Calculated properties

## C4 U1 Zr3 in Pm-3m, No. 221
DFT-r2SCAN results
average volume per atom: 13.8 Å³ per atom

## Br5 Ga3 Po2 in P1, No. 1
r²SCAN+rVV10 results
average volume per atom: 33.3 Å³ per atom

## As1 Ba1 O12 Te1 V3 in P63, No. 173
DFT-PBEsol results
average volume per atom: 13.8 Å³ per atom

## Cu2 Si1 Te3 in Imm2, No. 44
r²SCAN+rVV10 results
average volume per atom: 25.6 Å³ per atom

## Hg1 S4 Sb2 in C2/m, No. 12
r²SCAN+rVV10 results
average volume per atom: 27.0 Å³ per atom

## B2 Nb1 Zr1 in Amm2, No. 38
DFT-r2SCAN results
average volume per atom: 12.4 Å³ per atom

## chalcopyrite CdGeP2 in I-42d, No. 122
DFT-r2SCAN results
average volume per atom: 22.5 Å³ per atom
experimental value: volume 22.15 Å³/atom (diffraction)

## Cd2 Li2 O9 W2 in P-3c1, No. 165
DFT-r2SCAN results
average volume per atom: 11.8 Å³ per atom